Simulation summary

When MnFe2Si (space group Fm-3m) (+1.6% biaxial strain in the (110) plane) is calculated with MVS, the net magnetic moment is 1.73 μB per atom. As measured, unstrained MnFe2Si (Fm-3m) has a saturation moment per atom of 0.4625 μB (2 K, spontaneous magnetization).

When tetragonal LiCo2GaSe4 (space group I-42m) is calculated with DFT-PBEsol, the net magnetic moment is 0.00 μB per atom.

When triclinic Fe8Ga2AlZn (space group P-1) is calculated with BEEF-vdW, the net magnetic moment is 1.52 μB per atom.

When tetragonal FeBe3 (space group P4/mmm) (+1.6% uniaxial strain along [110], other dimensions held) is calculated with WC (remark: not the ground state), the net magnetic moment is 0.00 μB per atom.

We ran DFT-HSE06 on triclinic manganese orthovanadate (space group P-1) and found that its net magnetic moment is 1.15 μB per atom.

When CrNiP (space group P-62m) is calculated with rVV10, the net magnetic moment is 0.79 μB per atom. In the lab, CrNiP (Pnma) shows a net moment of 0.272 μB/atom (with 9.7% by weight of a second CrNiP phase, at 4.2 K, from an Arrott plot of magnetisation, on a polycrystal).

We ran r²SCAN+D3(BJ) on Ti2PdAl3 (space group R-3m) and found that its net magnetic moment is 0.38 μB per atom.

We ran DFT-HSE06 on orthorhombic manganese metasilicate (space group Pmma) (on the lattice of CuSiO3) and found that its net magnetic moment is 1.00 μB per atom.

When rhombohedral Ti6WO12 (space group R-3) is calculated with PBEsol+SOC, the net magnetic moment is 0.15 μB per atom.

We ran PBEsol+SOC on gamma-nickel(II) orthosilicate (-1.5% biaxial strain in the (111) plane) and found that its net magnetic moment is 0.57 μB per atom.

When tetragonal Cs2MoOCl5 (space group I4mm) is calculated with PBEsol+SOC, the net magnetic moment is 0.11 μB per atom.

When alpha-Sr2VO4 (space group I4/mmm) (+2.4% biaxial strain in the (100) plane) is calculated with mBEEF, the net magnetic moment is 0.14 μB per atom.

We ran DFT-r2SCAN on B2 ScCo and found that its net magnetic moment is 0.12 μB per atom.

We ran HISS on cubic perovskite SrFeO3 (space group Pm-3m) (+1.5% uniaxial strain along [001]) and found that its net magnetic moment is 0.80 μB per atom. In experiments on unstrained SrFeO3 (Pm-3m), the saturation moment per atom is 0.7 μB (in a saturating field, 4 K, pulsed-field magnetization along [111]).

When tetragonal Sc3MnIn2 (space group P4/mmm) is calculated with DFT-r2SCAN, the net magnetic moment is 0.42 μB per atom.

We ran DFT (LDA) on η-manganese(II) nitride (space group I4/mmm) (-1.6% uniaxial strain along [001]) and found that its net magnetic moment is 0.00 μB per atom.